Formula & Symmetry & Case & Method & Remark & Calculated energy gap [eV] & experimental value \\
\hline
HgBrI & Cmc21 & at 2 GPa & rev-vdW-DF2 & - & 1.3 & HgBrI (alloy, Cmc21) at ambient pressure: band gap 2.7 eV (approximate absorption edge from UV-vis diffuse reflectance) \\
PuGaSn & P6/mmm & - & PBEsol+SOC & - & 0.0 & - \\
cubic CsPbBr3 & - & - & GLLB-SC & - & 3.0 & - \\
BaSn3S4 & Cmmm & - & HSE06 hybrid DFT & - & 0.4 & - \\
AlAsS2 & P2/c & at 3 GPa & HSE06 hybrid DFT & - & 0.0 & - \\
Ge2STe & R3m & -0.75% biaxial strain in the (0001) plane & optB88-vdW & - & 0.6 & - \\
CaCrBr6 & R-3 & - & HSE12s & doubtful: the run may have ended in a false, metastable or unconverged electronic or spin state & 0.0 & - \\
MnPd2Co3 & C2/m & - & r2SCAN+rVV10 & - & 0.0 & - \\
MgCd3O4 & Cmmm & Cmmm order & HSE06 hybrid DFT & - & 1.3 & - \\
ZnTl3AsSe4 & P1 & -1% biaxial strain in the (001) plane & HSE06 hybrid DFT & - & 0.7 & - \\
cubic inverse perovskite Ca3GeO & - & at 4 GPa & HSE06 hybrid DFT & - & 0.4 & Ca3GeO (Imma): optical gap 0.8 eV (from a Tauc plot for a direct gap, at room temperature, by diffuse reflectance, on a pressed powder) \\
Ba5As2OTe & P4/mmm & - & r2SCAN meta-GGA & - & 0.8 & - \\